HfLi2Rb2Se4 in C222 was studied in r2SCAN, where its density ρ equals 4.172 g/cm3, its ⟨dNN⟩ equals 2.784 Å, its unit cell dimension a equals 6.266 Å, its b-axis lattice constant equals 13.82 Å, its unit-cell parameter c equals 6.242 Å and its avg. distance from Rb to its 16 NNs equals 3.954 Å.

Within PET-OMat-S (machine-learned potential), LuCaNaH6 in P-6 is found to have an atomic volume of 10.9 A^3/atom.

Within r²SCAN+SOC, La2Lu2PSbBi2 in P2/m is found to have a near-Fermi-level density of states (DOS, window half-width ≈ 0.4 eV) of 0.188 states/eV per atom.

Ga2ZnAgLa in F222 was studied in r2SCAN, where its atomic volume equals 20.3 A^3/atom.

Within LDA, GaHf2Sb3 in P-4m2 (under 6 GPa) is found to have a near-Fermi-level density of states (DOS, window half-width ≈ 0.2 eV) of 0.327 states/eV per atom.

Within SevenNet-0 (machine-learned potential), YNaSe2 in P-3m1 is found to have an atomic volume of 26.4 A^3/atom.

Within PBEsol, Be2C3 in Pnnm is found to have a Debye temperature from elastic constants of 1129 K.

TiHfSe2Te2 in Pm (under biaxial strain of +1% in the (100) plane) was studied in r²SCAN+D3(BJ), where its near-Fermi-level density of states (DOS, window half-width ≈ 0.2 eV) equals 0.279 states/eV per atom, its energy relative to the unstrained structure equals 1.790 meV per atom and its avg. in-plane stress (+ = tension) equals 1.126 GPa.

Within MACE-MPA-0 (machine-learned potential), Ti3N in P6322 is found to have a lowest q = 0 optical phonon frequency ν_opt (minus sign if imaginary) of 121.4 cm-1.

Hg2CdSe2Te in Cmc21 was studied in LDA (remark: doubtful: it includes the strain energy of another functional's geometry), where its ΔHf equals -0.25 eV per atom.

FeSi-type RuSi in P213 (-3% biaxial strain in the (111) plane) was studied in rSCAN, where its calculated Eg equals 0.21 eV. Experiment gives unstrained RuSi (P213) a band gap of 0.26 eV (electrical transport).

GaInB2P4 in Amm2 was studied in r2SCAN (remark: without LO-TO splitting), where its highest Γ-point phonon frequency equals 668 cm-1.